Calculated properties

hexagonal delafossite copper scandium oxide, (11-20) facet, 4.8 Å film by CHGNet 0.3.0 (machine-learned potential) -> surface energy 0.78 J/m²
trigonal HgZnBiBr (P3m1) by GGA-PBEsol -> density of states within about 0.2 eV of the Fermi level 0.198 states/eV per atom
ferroelectric LN, cadmium on the lithium site (Cd_Li), 1 in 8 by r²SCAN (remark: doubtful: it includes the strain energy of another functional's geometry) -> substitution energy 3.64 eV
orthorhombic cobalt ditelluride by GGA-PBE -> lattice constant a 5.357 Å, lattice constant b 6.341 Å, lattice constant c 3.941 Å, density 7.792 g/cm³, mean distance to the nearest neighbour 2.596 Å, shortest distance between two atoms 2.596 Å; vs expt.: a = 5.318, b = 6.319 Å (orthorhombic marcasite, single crystal, 293 K, Pnnm setting, single-crystal X-ray diffraction, on the paper's own axes), density = 8 g/cm³ (marcasite, from X-ray cell)
monoclinic Mg3Zn2CdS3Se3 (Cm) by GGA-PBEsol -> volume 23.8 Å³ per atom
Ta3NbS8 (P-3m1), sheet, 1 layer by r²SCAN+D3(BJ) (remark: doubtful) -> density of states within about 0.2 eV of the Fermi level 0.470 states/eV per atom
Zn2InAl3O8 (Cm) by GGA-PBE -> volume 10.8 Å³ per atom
tetragonal Li4NF (I41/a), (001) facet, 9.8 Å film by HSE -> theoretical band gap 1.61 eV
orthorhombic Fe3CoB2 (Fmm2), (110) facet, 7.2 Å film by r²SCAN -> magnetic moment 1.47 μB per atom
trigonal Re2Cr (P-3m1), (0001) facet, 13.1 Å film by PW91 (remark: doubtful) -> density of states within about 0.2 eV of the Fermi level 1.044 states/eV per atom
orthorhombic HfWTi2O8 (Cmm2), molybdenum on the titanium site (Mo_Ti) (site 2 of 2), 1 in 4 by GGA-PBE -> lattice constant a 6.701 Å, lattice constant b 6.846 Å, lattice constant c 6.045 Å, mean distance from the doped site to its 6 nearest neighbours 2.084 Å, change in volume per atom 0.632 %
orthorhombic PbSnSSe (Pmm2), neutral lead-site vacancy (V_Pb), 32-atom cell, from the pure elements by GGA-PBEsol (remark: doubtful) -> formation energy 1.46 eV